Relaxed structures from a DFT study of P on Cd's site in CdSe (P63mc)

They can include metastable forms and reference structures, such as a clean host or a free molecule. Learned potentials proposed many of the starting structures, and made any amorphous part.

A periodic cell (Cd23PSe24, charge +1), relaxed in r2SCAN+rVV10:
48
Lattice="8.6326 0 -7.0431 -4.3163 7.476 -7.0431 4.3163 7.476 7.0431" pbc="T T T"
Cd 4.306 4.992 -10.565
Cd 2.145 8.725 -10.524
Cd 6.487 8.727 -10.528
Se 4.293 4.988 -7.92
Se 2.108 8.744 -7.891
Se 6.462 8.707 -7.894
Cd 4.278 2.52 -7.01
P 8.598 2.494 -7.021
Cd -2.197 6.236 -7.014
Cd 2.143 6.243 -7.023
Cd 6.444 6.207 -7.026
Cd 4.297 9.981 -7.028
Cd 8.619 9.972 -7.03
Se 4.309 2.491 -4.371
Se 8.629 2.499 -4.389
Se -2.162 6.243 -4.372
Se 2.147 6.236 -4.376
Se 6.471 6.227 -4.394
Se -0.009 9.972 -4.375
Se 4.309 9.979 -4.384
Se 8.624 9.976 -4.382
Se 6.47 13.73 -4.389
Cd -0.005 4.964 -3.58
Cd 4.309 4.992 -3.522
Cd 8.615 5.005 -3.479
Cd 2.159 8.729 -3.513
Cd 6.466 8.724 -3.528
Cd 4.319 12.471 -3.514
Se -0.013 4.814 -0.866
Se 4.309 5.001 -0.877
Se 2.115 8.678 -0.87
Se 6.477 8.725 -0.88
Se 10.888 8.822 -0.872
Se -0.017 12.469 -0.867
Se 4.289 12.497 -0.867
Se 2.012 1.342 -0.842
Se 8.632 5.014 -0.845
Cd 4.284 9.972 -0.065
Cd 4.286 2.541 0.04
Cd 2.152 6.196 0.037
Cd 6.46 6.246 0.033
Cd 10.8 6.256 0.021
Se 4.312 9.967 2.59
Se 2.142 6.226 2.673
Se 6.465 6.242 2.676
Cd 4.313 4.99 3.531
Cd 2.164 8.741 3.46
Cd 6.448 8.738 3.499

A periodic cell (Cd23PSe24, atomic moments summing to 0.5 μB), relaxed in r2SCAN+rVV10 with forces of up to 0.11 eV/Å left:
48
Lattice="8.6326 0 -7.0431 -4.3163 7.476 -7.0431 4.3163 7.476 7.0431" pbc="T T T"
Cd 4.329 5.028 -10.585
Se 4.328 5.059 -7.937
Se 6.486 8.75 -7.93
Se 2.137 8.756 -7.939
Cd 6.601 6.213 -7.142
Cd 4.316 9.977 -7.061
Cd 4.294 2.588 -7.035
Cd -2.146 6.267 -7.044
Cd 2.149 6.258 -7.04
P 8.636 1.459 -6.67
Se 8.653 2.53 -4.467
Se 6.454 6.293 -4.467
Se 4.325 2.529 -4.388
Se -2.122 6.247 -4.399
Se 2.148 6.272 -4.396
Se 0.001 10.001 -4.397
Se 4.324 10.023 -4.418
Se 8.646 10.007 -4.411
Se 6.482 13.736 -4.446
Cd 2.127 1.304 -3.555
Cd 8.628 5.114 -3.602
Cd 6.486 1.257 -3.538
Cd 4.325 5.04 -3.535
Cd -2.148 8.726 -3.52
Cd 2.179 8.765 -3.529
Cd 6.482 8.766 -3.544
Cd 4.329 12.516 -3.527
Cd 0.023 5.072 -3.35
Se 2.154 1.324 -0.854
Se 8.606 4.983 -0.946
Se 4.291 5.071 -0.891
Se 2.16 8.737 -0.885
Se 6.495 8.757 -0.893
Se 10.783 8.766 -0.889
Se 0.002 12.508 -0.887
Se 4.319 12.479 -0.889
Se -0.004 4.738 -0.778
Cd 2.01 6.212 -0.076
Cd 10.749 6.243 -0.056
Cd 4.359 2.613 0.015
Cd 6.479 6.261 -0.014
Cd 0.013 10.008 -0.023
Cd 4.32 9.979 -0.006
Se 2.187 6.29 2.598
Se 6.477 6.277 2.64
Se 4.33 10.075 2.633
Cd 4.317 5.022 3.514
Cd 2.202 8.782 3.467
